Calculated properties

* Ge1 N2 Zn1 (R3m, no. 160): DFT-LDA C44 71.93 GPa
* cubic SrMnO₃: RPBE (remark: not the ground state) average volume per atom 11.8 Å3/atom [expt.: SrMnO3 (P63/mmc): volume = 11.64 Å³/atom (diffraction)]
* wurtzite InSb (P6₃mc, no. 186): GGA-PBE average volume per atom 36.5 Å3/atom [expt.: InSb (F-43m): volume = 33.98 Å³/atom (diffraction)]
* Al1 Cu2 Fe2 In1 (P-6m2, no. 187), at 10 GPa: GGA-PBE lattice parameter a 4.189 angstrom, c 5.147 angstrom, ρ 8.081 g/cm^3, nearest-neighbor distance averaged over all atoms 2.405 angstrom, shortest In nearest-neighbour distance 2.418 angstrom, longest In–neighbour distance in the first coordination sphere 2.786 angstrom